PBEsol run on ZnO (F-43m), -1.5% uniaxial strain along [111] finished: V/N = 11.8 Å³/atom; vs experiment: unstrained ZnO (P63mc): volume = 11.90 Å³/atom (298 K, diffraction)
MACE-MPA-0 (machine-learned potential) run on rhombohedral Sc3InO6 (R3), uniaxial strain ∥ [0001]: -3.6% finished: V/N = 12.1 Å³/atom
PET-OMat-S (machine-learned potential) run on monoclinic NiP2 (C2/c) finished: V/N = 14.9 Å³/atom; vs experiment: volume = 14.59 Å³/atom (diffraction)
PBE+D3(BJ) run on zinc-blende BeSe (F-43m), -3.6% uniaxial strain along [111] finished: V/N = 16.3 Å³/atom